r2SCAN predicts that orthorhombic ZnGa2GeN4 (Pmn21) has a net magnetization of 0.00 μB/atom. r2SCAN+rVV10 predicts that monoclinic MgGe2Se5 (C2) has an enthalpy of formation of -0.57 eV per atom. HSE06 gives Ni2O3 (R-3c) a calculated VBM–CBM gap of 0.00 eV. r2SCAN predicts that Cu2TaAl (C2/m) has an enthalpy of formation of -0.18 eV per atom. r2SCAN gives orthorhombic Ca3RhBi3 (Cmcm) a net magnetization of 0.00 μB/atom. G₀W₀@r2SCAN gives BF3 (P63/m) a calculated spin-orbit-corrected G0W0 minimum direct gap of 14.75 eV and a calculated difference between the direct and fundamental band gaps (G0W0+SOC) of 0.45 eV. r2SCAN gives SrMo2O7 (P21/c) a calculated VBM–CBM gap of 3.91 eV. r2SCAN+rVV10 gives monoclinic InSbSiSe5 (Pc) a net magnetization of 0.00 μB/atom. r2SCAN gives KCo2Ge2 (I4/mmm) a bulk elastic modulus of 17 GPa. r2SCAN predicts that tetragonal MnGa3 (P42/mnm) has a modulus of rigidity of 58 GPa and an E-modulus of 140 GPa. r2SCAN predicts that orthorhombic TaRh3Ge (Pnma) has a crystallographic density Dx of 12.90 g/cc, an atomisation energy per atom of 6.24 eV per atom and a DOS at EF of 0.323 per eV per atom. r2SCAN predicts that triclinic BaSr5As3 (P-1) has an enthalpy of formation of -1.11 eV per atom. r2SCAN+U predicts that tetragonal Sr2LaCoO5 (P4/nmm) has a crystallographic density Dx of 6.03 g/cc and a formation energy with respect to competing phases of 15 meV per atom. r2SCAN gives the (110) surface plane of tetragonal MnFe2IrB2 (I41md) a surface energy of 2.18 J m⁻². r2SCAN predicts that rhombohedral Ti2V4CoGa3 (R-3m) has a modulus of rigidity of 57 GPa and an E-modulus of 149 GPa. r2SCAN+U gives LiCuMnGeO4 (I-4) a crystallographic density Dx of 4.64 g/cc. r2SCAN+U predicts that monoclinic Cs3FeI3Br2F (Pc) has an enthalpy of formation of -1.59 eV per atom. r2SCAN gives Sr2MgIrO6 (I4/m) an enthalpy of formation of -2.32 eV per atom. r2SCAN+rVV10 gives orthorhombic SnSb2Se3S (Pnma) an atomic volume of 27.3 Å3/atom. r2SCAN gives Pd2AuGaO5 (C2/m) a calculated VBM–CBM gap of 0.00 eV. r2SCAN predicts that HfFeSi (P-62m) has an enthalpy of formation of -0.67 eV per atom. the RPA on a reaction (on r2SCAN's orbitals, with some energies from r2SCAN) predicts that trigonal Ca2CuGe2As (P3m1) (reaction: uptake_N2) (remark: from its rivals) has an exothermicity of N2 uptake (RPA) of 1.68 eV per molecule. r2SCAN gives the (001) surface of MnPt2 (P4/mmm) a surface energy of 1.89 J m⁻². PBEsol+DMFT at 600 K with a fixed double counting, paramagnetic predicts that orthorhombic NbSnSb (Fmmm) has a gap in the paramagnetic DMFT spectral function of 0.0 eV, a DMFT mass enhancement of 1.08, a DMFT-calculated electronic heat capacity coefficient per f.u. of 2.7 mJ/(mol K²), a maximum instantaneous local moment along a single axis (DMFT) of 1.73 μ_B and a largest long-lived local moment of the paramagnet along a single axis from dynamical mean-field theory of 0.08 μ_B. PBEsol gives trigonal Nb4Mn6CoSi (P-3m1) a calculated VBM–CBM gap of 0.00 eV. r2SCAN predicts that orthorhombic Li2Mn3Ga2Te8 (F222) has a crystallographic density Dx of 4.78 g/cc and an atomisation energy per atom of 2.98 eV per atom. r2SCAN predicts that cubic VCrGe2 (Fm-3m) has an enthalpy of formation of -0.01 eV per atom. r2SCAN gives trigonal Sc3N (P-3m1) an enthalpy of formation of -1.06 eV per atom. r2SCAN predicts that orthorhombic YFeN2 (Pnma) has a net magnetization of 0.00 μB/atom. r2SCAN gives tetragonal ZrFe2Ge2 (I4/mmm) an enthalpy of formation of -0.35 eV per atom. HSE06 predicts that monoclinic Na2SnO3 (C2/c) has a calculated VBM–CBM gap of 4.40 eV. Experimentally, Na2SnO3 (C2/c) has a band gap of 4.2 eV (powder, diffuse reflectance at room temperature). RPBE against the same mixture relaxed again predicts that Ni3Pt4 (I4/mmm) (compare: mixture) has a RPBE energy relative to the mixture of competing phases of 0.0 meV per atom.